According to r2SCAN, Li3AlB2C2 (P3m1) has a cell volume per atom of 9.6 Å3/atom.
At the r2SCAN level, Rh2IrPt (P3m1) shows a cell volume per atom of 14.2 Å3/atom.
According to r2SCAN, Gd2Ru6BC (Fm-3m) has a cell volume per atom of 14.5 Å3/atom.
According to r2SCAN, RhVO4 (rhodium vanadate) (P2/c) has a cell volume per atom of 9.9 Å3/atom.
According to r2SCAN+rVV10, NiMnTc2O6 (R-3) has a cell volume per atom of 10.6 Å3/atom.
According to r2SCAN, KMnF4 (potassium tetrafluoromanganate(III)) (C2/c) has a cell volume per atom of 14.8 Å3/atom. Experiment gives KMnF4 (P21/c) a volume of 14.15 Å³/atom (293 K, diffraction).
At the r2SCAN level, Mg2ZnP2 (Cmc21) shows a cell volume per atom of 18.0 Å3/atom.
At the r2SCAN+U level, Zn2Co3FeO8 (R-3m) shows a cell volume per atom of 9.7 Å3/atom.
At the r2SCAN level, AlSi2P5 (P21) shows a cell volume per atom of 16.9 Å3/atom.
At the r2SCAN+rVV10 level, KAuO2 (Cmcm) shows a cell volume per atom of 18.1 Å3/atom. Measurements on KAuO2 (Pmmm) find a volume of 15.75 Å³/atom (diffraction).
According to r2SCAN+rVV10, PtSe (P42/mmc) has a cell volume per atom of 21.4 Å3/atom.
At the r2SCAN level, VPdSi (Pnma) shows a cell volume per atom of 14.2 Å3/atom.
According to PBE, Li6OS2 (Fm-3m) has a cell volume per atom of 13.3 Å3/atom.
According to r2SCAN, Ti4NiAg (P4/mmm) has a cell volume per atom of 15.8 Å3/atom.
At the r2SCAN level, Np2IrGa8 (P4/mmm) shows a cell volume per atom of 18.6 Å3/atom.
According to r2SCAN, BaMnSbAs (Cmcm) has a cell volume per atom of 28.1 Å3/atom.